PBEsol gives ScFe5 (P6/mmm) a net magnetic moment μ of 1.49 μB/atom.

r2SCAN predicts that Ca3InCrO6 (R-3c) has a net magnetic moment μ of 0.00 μB/atom.

PBEsol predicts that RbFe2Bi2 (I4/mmm) (spins alternating (100) planes) has a net magnetic moment μ of 0.00 μB/atom.

LDA predicts that Cs4MnAs2Cl12 (R-3m) has a net magnetic moment μ of 0.26 μB/atom.

HSE06 gives a two-dimensional (2D) nanosheet of CoBr2 a net magnetic moment μ of 1.00 μB/atom.

PBE predicts that Ca2TiRuO6 (Fm-3m) has a net magnetic moment μ of 0.20 μB/atom.

rev-vdW-DF2 predicts that HfV2O6 (C222) has a net magnetic moment μ of 0.22 μB/atom.

PBEsol gives Pt2Co21B6 (Fm-3m) a net magnetic moment μ of 0.89 μB/atom.

PBE+U predicts that Na2Co4Zn2O7 (P4_2nm) has a net magnetic moment μ of 0.00 μB/atom.

PBEsol gives MnAu (R-3m) (remark: not the ground state) a net magnetic moment μ of 1.97 μB/atom.

PBE predicts that FeZnO2 (C2/m) (remark: not the ground state) has a net magnetic moment μ of 0.00 μB/atom.

PW91 gives TiBiFe2O6 (R3) a net magnetic moment μ of 0.01 μB/atom.

PBE+U gives BaCr2F8 (I422) a net magnetic moment μ of 0.55 μB/atom.

PBEsol predicts that RhCoCuAl (F-43m) has a net magnetic moment μ of 0.26 μB/atom.

PW91 predicts that cubic Laves phase ZrMn2 has a net magnetic moment μ of 0.46 μB/atom.

HSE06 predicts that BiMn2ScO6 (R3) has a net magnetic moment μ of 0.80 μB/atom.

PBEsol predicts that LaCrO3 (Pm-3m) (remark: not the ground state) has a net magnetic moment μ of 0.60 μB/atom.

PBEsol gives VPtSi (F-43m) a net magnetic moment μ of 0.33 μB/atom.

r2SCAN predicts that Sr2CoSi2O7 (P-42_1m) has a net magnetic moment μ of 0.00 μB/atom. In the lab, it shows a saturation moment per atom of 0.2917 μB (single crystal, in a saturating field, 2 K, high-field magnetization up to 32 T).

WC gives Fe2Ni3 (P-3m1) (-1.5% biaxial strain in the (0001) plane) a net magnetic moment μ of 1.36 μB/atom. Experimentally, unstrained Fe0.4Ni0.6 (alloy, Fm-3m) has a saturation moment per atom of 1.5 μB (magnetisation).

PBE gives HfVS4 (Pc) a net magnetic moment μ of 0.17 μB/atom.

PW91 predicts that Hf3VO8 (P-4m2) (at 6 GPa) has a net magnetic moment μ of 0.08 μB/atom.

PBEsol gives MnNiP (P-62m) (+1.6% biaxial strain in the (11-20) plane) a net magnetic moment μ of 0.75 μB/atom.

rSCAN predicts that TaCrC2 (R-3m) has a net magnetic moment μ of 0.55 μB/atom.